Calculated properties

Formula & Space group & System & Method & Remark & Result & experiment \\
\hline
AlSBr & P3m1 & - & r²SCAN+D3(BJ) & - & lowest optical-branch frequency at the BZ center (negative for an imaginary mode) 83.51 cm^-1; Tr(κ$_L$)/3 at room temperature 3.292 W/(m K); in-plane (⊥ c) lattice thermal conductivity at room temperature 4.392 W/(m K); κ$_L$ along the c axis at room temperature 1.092 W/(m K); average lattice thermal conductivity of the isotopically pure crystal at room temperature 3.304 W/(m K) & - \\
Ru$_2$Cu & P$\bar{6}$m2, #187 & - & DFT (r2SCAN) & - & near-Fermi-level density of states (DOS, window half-width ≈ 0.2 eV) 0.655 states/eV per atom; spin polarisation of the electronic states near the Fermi level 3.96 %; largest on-site spin moment 0.996 Bohr magnetons & - \\
Ca$_2$Mg$_3$Pd$_2$ & C2/m, #12 & ε$_{biax}$ = +2% in the (001) plane & DFT (r2SCAN) & - & maximum first-shell bond length around calcium 3.772 Å; out-of-plane strain normal to (001) -1.915 % & - \\
PdSn & P6$_3$/mmc, #194 & - & AM05 & - & average volume per atom 19.7 A^3/atom & PdSn (Pnma): volume 18.74 Å³/atom (diffraction) \\
Mo3TeS2Se3 & Cm & - & rev-vdW-DF2 & doubtful: it includes the strain energy of another functional's geometry & ΔH$_f$ -0.71 eV/atom & - \\
FrNa$_2$AsTe$_4$ & I$\bar{4}$2m, #121 & - & PET-MAD-S 1.6 (machine-learned potential) & - & average volume per atom 40.8 A^3/atom & - \\
ordered In$_{0.75}$Al$_{0.25}$P$_{0.5}$Sb$_{0.5}$ & Pmm2, #25 & - & rSCAN & - & ΔH$_f$ -0.29 eV/atom & - \\
In$_4$NAs$_2$Sb & I$\bar{4}$, #82 & - & DFT (r2SCAN) & - & lowest optical-branch frequency at the BZ center (negative for an imaginary mode) 52.85 cm^-1 & - \\
CaAg2GeS4 & I222 & -0.75% uniaxial strain along [100] & MS0 & - & strain energy 0.244 meV per atom; uniaxial stress (tension positive) -0.523 GPa & - \\
Cd$_2$PbZnSe$_4$ & I$\bar{4}$2m, #121 & - & B1WC & - & computed E$_g$ 1.72 eV & - \\
Pd$_3$Se$_2$ & R32, #155 & under 5 GPa pressure & DFT (r2SCAN) & - & average volume per atom 18.1 A^3/atom & - \\
AgGeBi & P3m1, #156 & - & hybrid DFT (HSE06) & doubtful: the cell's symmetry or starting geometry may have kept it from a lower structure; without LO-TO splitting & ω$_{max}$(Γ) 173 cm^-1 & - \\
LaY$_4$Cu & P4/mmm, #123 & - & DFT-PBEsol & - & near-Fermi-level density of states (DOS, window half-width ≈ 0.2 eV) 1.533 states/eV per atom; G$_{VRH}$ 22.32 GPa; VRH Young's modulus 57.52 GPa; elastic modulus C$_{11}$ 82.82 GPa; elastic modulus C$_{12}$ 23.17 GPa; elastic modulus C$_{13}$ 36.78 GPa & - \\
ZrNi2Ge & P63/mmc & - & DFT (LDA) & - & ΔH$_f$ -0.70 eV/atom & - \\
MnNiPdO$_6$ & P312, #149 & - & r²SCAN+rVV10 & - & ΔH$_f$ -1.11 eV/atom & - \\
Zr$_2$Pt$_2$PbSi & R3m, #160 & - & DFT-PBEsol & - & average volume per atom 20.3 A^3/atom & - \\
BiSe$_2$ & P$\bar{1}$, #2 & - & SCAN+rVV10 & - & average volume per atom 29.7 A^3/atom & - \\
TiTa$_2$Mn & P4/mmm, #123 & - & hybrid DFT (HSE06) & - & ΔH$_f$ 0.24 eV/atom & - \\
SrPt$_3$In$_2$ & P6/mmm, #191 & - & HISS & - & near-Fermi-level density of states (DOS, window half-width ≈ 0.2 eV) 0.258 states/eV per atom; G$_{VRH}$ 60.97 GPa; VRH Young's modulus 156.4 GPa; elastic modulus C$_{11}$ 182.9 GPa; elastic modulus C$_{12}$ 60.19 GPa; elastic modulus C$_{13}$ 85.97 GPa & - \\
ordered Sn$_{0.5}$Ge$_{2.5}$C & R3m, #160 & ε$_{biax}$ = +0.75% in the (0001) plane & hybrid DFT (HSE06) & - & near-Fermi-level density of states (DOS, window half-width ≈ 0.2 eV) 0.060 states/eV per atom; strain energy 1.336 meV per atom; half-trace of the in-plane stress tensor (compression negative) 1.439 GPa & - \\
ordered PtAl$_{0.25}$Ga$_{0.75}$Ge & P$\bar{4}$3m, #215 & - & hybrid DFT (HSE06) & - & average volume per atom 17.6 A^3/atom & - \\
Mg3SrO4 & Cmmm & - & vdW-DF-cx & - & computed E$_g$ 3.31 eV & - \\
ordered Ga$_{0.6}$Al$_{0.4}$As$_{0.2}$Sb$_{0.8}$ & R3m, #160 & uniaxial [0001] strain of -2.4% & DFT (r2SCAN) & without LO-TO splitting & ω$_{max}$(Γ) 341 cm^-1 & - \\
V$_2$MoSi & P4$_2$/mmc, #131 & - & DFT (r2SCAN) & - & near-Fermi-level density of states (DOS, window half-width ≈ 0.2 eV) 0.618 states/eV per atom & - \\